| crystal | symmetry | case | theory | remark | result | experimental value |
|---|---|---|---|---|---|---|
| Cd5HgTe6 | C2/m | - | DFT (PBE) | - | average volume per atom 30 Å³ per atom | - |
| intermetallic Ag4Sn | Ccce | - | MACE-MPA-0 (machine-learned potential) | - | frequency of the lowest Γ-point optical mode (negative values denote imaginary frequencies) -49.91 cm-1 | - |
| indium aluminum phosphide In3AlP4 | Cm | uniaxial strain ∥ [001]: -2.4% | vdW-DF-cx | - | calculated direct gap Eg,dir 1.036 eV | In3AlP4 (alloy, P63mc): band gap 2.05 eV (nanostructure, 300 K, cathodoluminescence) |
| GeSi2 | Imma | at p = 1.5 GPa | Tersoff (force field) | - | average volume per atom 21 Å³ per atom | - |
| GeSiCSn | Pmm2 | at 4.5 GPa | MS2 | - | mean density of states in a window of roughly ±0.2 eV centred on EF 0.232 states/eV per atom; mean magnitude of the group velocity on the Fermi surface 9.046 10⁵ m/s | - |
| fcc zirconium | - | - | DFT (r2SCAN) | - | mean density of states in a window of roughly ±0.2 eV centred on EF 1.417 states/eV per atom; mean magnitude of the group velocity on the Fermi surface 4.956 10⁵ m/s; Drude ħω_p (rms average over x, y and z) 6.529 eV; product of resistivity and electron mean free path, averaged over directions 6.189 10⁻¹⁶ Ω m² | - |
| tetragonal potassium metaniobate | - | uniaxial strain ∥ [100]: +1% | PET-OMat-S (machine-learned potential) | - | E_strain 0.974 meV per atom; stress along the uniaxial loading direction (positive for tension) 2.401 GPa | - |
| intermetallic Ru3Co | Pmm2 | - | WC | - | mean density of states in a window of roughly ±0.2 eV centred on EF 1.036 states/eV per atom; mean magnitude of the group velocity on the Fermi surface 3.800 10⁵ m/s; spin polarization around the Fermi energy 1.32 %; maximum spin magnetic moment on a single atom 0.482 Bohr magnetons | - |
| hafnium titanium nitride HfTiN2 | Pmmn | -3% (001) biaxial strain | DFT (r2SCAN) | - | average volume per atom 10 Å³ per atom | - |
| NiFe | Fd-3m | - | DFT (LDA) | - | mean density of states in a window of roughly ±0.4 eV centred on EF 1.382 states/eV per atom; spin polarization around the Fermi energy -26.29 %; maximum spin magnetic moment on a single atom 2.160 Bohr magnetons | Fe0.5Ni0.5 (alloy, Fm-3m): ordered moment 2.6 μB (for Fe, neutron diffraction and magnetometry) |
| GeSi9 | R3m | - | r²SCAN+rVV10 | doubtful: it includes the strain energy of another functional's geometry | formation energy from the elements 0.0 eV atom⁻¹ | - |
| GeBi2Ga2Te7 | P-3m1 | - | DFT (PBE) | - | mean density of states in a window of roughly ±0.4 eV centred on EF 0.349 states/eV per atom | - |
| Pt2GeSi | Pmn2_1 | sheared by +1.2% between the [001] and [100] axes | optB88-vdW | - | mean density of states in a window of roughly ±0.2 eV centred on EF 0.236 states/eV per atom | - |
| thallium gallium aluminum antimonide TlGaAlSb3 | Imm2 | - | DFT (PBEsol) | - | mass per unit volume 5.885 g cm⁻³; average nearest-neighbor distance 2.702 Å; a 4.445 Å; lattice constant b 4.454 Å; cell parameter along the c axis 18.99 Å; ⟨d⟩ from the Tl site to its 4 NNs 2.838 Å | - |
| ruthenium niobium phosphide RuNbP2 | P3m1 | at p = 6 GPa | DFT (LDA) | - | mean density of states in a window of roughly ±0.2 eV centred on EF 0.862 states/eV per atom; mean magnitude of the group velocity on the Fermi surface 3.446 10⁵ m/s | - |
| intermetallic WRu3 | P2/m | using the WMo3 cell parameters | PBE+SOC | - | mean density of states in a window of roughly ±0.2 eV centred on EF 0.975 states/eV per atom; mean magnitude of the group velocity on the Fermi surface 3.206 10⁵ m/s | - |
| t-tellurium | - | - | DFT (LDA) | - | bulk elastic modulus 40 GPa | bulk modulus 19.4 GPa (trigonal chain structure, high-pressure x-ray diffraction) |
| intermetallic AuAg | Pm-3m | - | DFT (PBE) | - | average volume per atom 18 Å³ per atom | - |
| PbFCl-type CaFCl | - | +3.6% (100) biaxial strain | revPBE | - | calculated energy gap 5.7 eV | - |
| hafnium tantalum carbide Hf4TaC5 | R-3m | - | DFT (PBEsol) | - | a 3.229 Å; cell parameter along the c axis 39.62 Å; mass per unit volume 13.29 g cm⁻³; average nearest-neighbor distance 2.272 Å; shortest Hf–neighbor distance in the first coordination shell 2.279 Å; first-shell Hf bond distance (max.) 2.312 Å | - |
| CoWP | Pnma | +1.2% shear strain between [010] and [001] | DFT (r2SCAN) | - | mean density of states in a window of roughly ±0.4 eV centred on EF 0.554 states/eV per atom; E_strain 0.675 meV per atom; σ_shear 1.497 GPa | - |
| PbGe3S4 | Pm | - | rev-vdW-DF2 | - | formation energy from the elements -0.4 eV atom⁻¹ | - |
| Mo2S3Se | - | 2D sheet, uniaxially strained by -0.75% along a shortest lattice vector | DFT (PBEsol) | - | electron effective mass m* 0.57 m_0 | - |
| PbAl2TiO6 | P-3m1 | - | PBE+D3(BJ) | - | formation energy from the elements -2.4 eV atom⁻¹ | - |
| chromium molybdenum nitride CrMoN2 | P6_3/mmc | - | DFT (r2SCAN) | - | mean density of states in a window of roughly ±0.2 eV centred on EF 0.621 states/eV per atom | - |
| LaH2F | P6/mmm | uniaxial strain ∥ [11-20]: +1% | PET-OMAD-S (machine-learned potential) | - | E_strain 0.345 meV per atom; stress along the uniaxial loading direction (positive for tension) 0.698 GPa | - |
| copper zinc vanadium oxide Cu3ZnV8O16 | C2 | - | PBE+U | - | average volume per atom 11 Å³ per atom | - |
| SiZrO4 | I-4m2 | -2.4% (001) biaxial strain | rigid-ion Morse (force field) | doubtful: it relaxed to a cell whose proportions differ from the given one's by over 8% | E_strain 16.94 meV per atom; mean in-plane stress σ∥ (positive = tensile) -9.713 GPa | - |
| strontium zirconium ruthenium oxide Sr2ZrRuO6 | I4/m | - | PW91 | doubtful: it includes the strain energy of another functional's geometry | formation energy from the elements -2.7 eV atom⁻¹ | - |
| tin cadmium sulfide SnCdS2 | - | 2D sheet, using the SnCdSe2 cell parameters | DFT (PBEsol) | - | electron effective mass m* 0.38 m_0 | - |
| intermetallic NiAl7 | I4/mmm | +2.4% (001) biaxial strain | MEAM (force field) | - | frequency of the lowest Γ-point optical mode (negative values denote imaginary frequencies) 125.5 cm-1 | - |
| intermetallic CoPd3 | P4/mmm | at p = 16 GPa | DFT (r2SCAN) | - | magnetic moment 0.7 μB per atom | CoPd3 (alloy, Fm-3m) at ambient pressure: saturation moment per atom 0.85 μB (magnetic induction) |